Cs2AgHgF6 (P42/mnm) by DFT (r2SCAN) → density 6.04 g/cm³, energy above competing phases 5 meV/atom, cohesive energy 3.14 eV/atom
Lu7Ni2Te2 (lutetium nickel telluride) (No. 44) by DFT (PBE) → volume 24.7 Å³ per atom [expt.: volume = 24.54 Å³/atom (diffraction)]
CsScI3 (P63/mmc) by hybrid DFT (HSE06) → theoretical least direct gap 1.60 eV
NiGa3 (Cmcm) by DFT (r2SCAN) → net magnetic moment 0.00 μB per atom
β-SnS (Cmcm) by r2SCAN+rVV10 → net magnetic moment 0.00 μB per atom
Sr2LuSbO6 (Fm-3m), compare: structure by RPBE against the same structure → energy in RPBE above the lower structure in its try's report 38 meV per atom
Mg(ClO4)2·6H2O (No. 31) by r2SCAN+D3 → density 2.06 g/cm³, energy above competing phases 25 meV/atom [expt.: density = 1.98 g/cm³]
La2CrO2I4 (No. 2) by r2SCAN+U → volume 35.0 Å³ per atom
Sr3O2I2 (No. 62) by DFT (r2SCAN) → density 3.97 g/cm³, energy above competing phases 68 meV/atom, cohesive energy 4.44 eV/atom
Li6CdSe4 (lithium cadmium selenide) (No. 111) by HSEsol → theoretical band gap 3.01 eV
MgP2O4F4 (C2/c) by r2SCAN+rVV10 → net magnetic moment 0.00 μB per atom
Ba4Bi2O9 (barium bismuth oxide) (No. 164) by DFT (r2SCAN) → density 6.84 g/cm³, energy above competing phases 38 meV/atom, cohesive energy 4.67 eV/atom
CrTiF7 (chromium titanium fluoride) (No. 74) by r2SCAN+U → largest altermagnetic splitting 0.07 eV, mean altermagnetic splitting 0.012 eV, lead of the best altermagnetic order over the best other 0.0 meV per magnetic atom
NaRhH6 (sodium rhodium hydride) (No. 38) by DFT (r2SCAN) → formation energy -0.08 eV per atom
LuAl3Se6 (lutetium aluminum selenide) (No. 12) by r2SCAN+rVV10 → net magnetic moment 0.00 μB per atom
TlPaF6 (R-3) by DFT (r2SCAN) → net magnetic moment 0.00 μB per atom